Calculated properties

PET-OMAD-S (machine-learned potential) gives CsGeHgRbSe₄ (I222) a volume per atom of 30.2 Å3/atom. In the lab, unstrained CuWO4 (P-1) shows a volume of 11.10 Å³/atom (diffraction). DFT-r2SCAN predicts that monoclinic wolframite-type CuWO4 (P2/c) (+3% biaxial strain in the (010) plane) (remark: not the ground state) has a volume per atom of 11.3 Å3/atom.